[hybrid DFT (HSE06)] GaTe [R-3m]: calculated least direct gap = 1.24 eV [experiment: GaTe (P63/mmc): smallest direct gap = 1.45 eV (film, optical transmission)]
[DFT (r2SCAN)] Li6Ta7N14 [R-3], (0001) surface: surface energy = 0.76 J/m²
[DFT (r2SCAN)] Pt₃Cu₄Be₁₆Ge [I-42m]: density = 7.73 g/cm³, energy above competing phases = 52 meV/atom, cohesive energy = 4.37 eV/atom, states at Fermi level = 0.13 per eV per atom
[the study of a defect in HSE06 (with r2SCAN's lattice and size correction)] Ti₃SnO₈ [P2], H at an interstitial site: defect's deepest level by HSE06, from the nearer band edge = 0.33 eV, interstitial hydrogen's donor level below the conduction-band bottom, by HSE06 = 0.33 eV, formation energy of interstitial H⁺ at the valence-band top, from H2 gas, by HSE06 = -2.61 eV
[r2SCAN+rVV10] Sc₂O₂Te [I4/mmm]: energy of formation = -3.06 eV per atom
[r2SCAN+rVV10] Mg₉CdZn₁₀O₂₀ [Pm]: density-of-states mass of the electrons = 0.31 mₑ, density-of-states mass of the holes = 4.11 mₑ, electrons' least distance to the next band, among the states near their edge = 0.89 eV, electron mass in the lightest direction = 0.31 mₑ, electron mass in the heaviest direction = 0.32 mₑ, distance from the electrons' edge to the other spin's = 0.00 eV
[DFT (r2SCAN)] Ba₃PtAu₂Al₉ [P4/nmm]: shear modulus = 36 GPa, Young's modulus = 93 GPa
[DFT (r2SCAN)] NaLiGd2Si4N8 [Pca21], (101) surface (remark: perhaps lowered by a distortion): surface energy = 1.76 J/m²
[DFT (r2SCAN)] Re3N [P63/mmc]: density = 19.40 g/cm³, energy above competing phases = 191 meV/atom, cohesive energy = 6.77 eV/atom, states at Fermi level = 0.56 per eV per atom
[hybrid DFT (HSE06)] Ac3AlTe6 [Cmc21]: calculated band gap = 2.11 eV
[DFT (PBEsol)] Ti2GaAl4Si [Cmmm], (001) surface: surface energy = 1.78 J/m²
[r2SCANh] Tb₂MgZrO₆ [P2₁/c]: static permittivity = 21.0
[the study of adsorption in HSE06+D4 (starting from r2SCAN's structures)] Cu₂BeSiSe₂S₂ [C2], (30-1) slab, slab: large: adsorption energy of CO by HSE06+D4 = -0.73 eV
[r2SCAN+rVV10] LiV₇(NH₃)Se₁₄ [P1]: volume = 24.0 Å³ per atom
[DFT (r2SCAN)] BeMo2N4 [P63/mmc]: density = 5.97 g/cm³, energy above competing phases = 344 meV/atom, cohesive energy = 5.25 eV/atom, states at Fermi level = 0.51 per eV per atom
[derived from r2SCAN, and from the RPA on the lowest face (on RPBE's orbitals, with r2SCAN's relaxation)] Sr₄Hf₃O₁₀ [I4/mmm]: Griffith toughness by the RPA = 0.67 MPa √m
[hybrid DFT (HSE06)] SiP2O7 [P63/m]: calculated least direct gap = 8.27 eV
[DFT (r2SCAN)] ScNiBN [P4/nmm], neutral vacant N site: change of the net moment by a vacancy = 0.00 μB
[DFT (r2SCAN)] molybdic oxide [P2₁2₁2₁]: bulk modulus = 43 GPa
[DFT (r2SCAN)] Tm₃Sc₂Ru₂ [C2/c], (100) slab: surface energy = 1.29 J/m²
[r2SCAN+U] Bi4Fe8O19 [P2/m]: largest atomic moment = 3.92 μB, magnetisation = 0.00 T, lead of parallel spins over the best other order = -169 meV per magnetic atom
[DFT (r2SCAN)] Nb4N5 [I-4m2]: bulk modulus = 327 GPa
[DFT (r2SCAN)] Li₂TiN₂ [P-3m1]: density = 3.41 g/cm³, cohesive energy = 4.71 eV/atom
[DFT (r2SCAN)] NiAgAl₂ [Fm-3m]: volume = 13.8 Å³ per atom
[a search for hops corrected in HSE06 (with a learned potential, which alone relaxed some or all structures)] calcium pyrovanadate [P-1]: migration barrier for interstitial Cu along the easiest path, by HSE06 = 0.83 eV
[PET-MAD, on structures that it relaxed and DFT didn't] YNiGe₂ [Cmcm], (131) slab (remark: on (131), next to Ni): barrier to splitting adsorbed H2 by a learned potential, which relaxed the structures = 0.30 eV, transition-state energy for splitting H2 by a learned potential, which relaxed the structures = -0.26 eV
[DFT (r2SCAN)] Mg6PtHf5I36 [P321], (0001) surface: surface energy = 0.03 J/m²
[DFT (r2SCAN)] La6Ni2Bi [Immm], (110) surface, no spin: work function = 3.24 eV
[r2SCAN+rVV10] D019 MgCd₃, (10-11) slab: work function = 4.12 eV
[r2SCAN+rVV10] LaTa₃W₂MoS₁₂ [P2₁/m]: energy of formation = -1.28 eV per atom
[DFT (r2SCAN)] ScIr₃Ga₂ [Cmmm], (131) slab: surface energy = 1.60 J/m²
[hybrid DFT (HSE06)] stannite-type copper magnesium tin selenide: calculated least direct gap = 0.98 eV, calculated band gap with spin-orbit coupling = 0.90 eV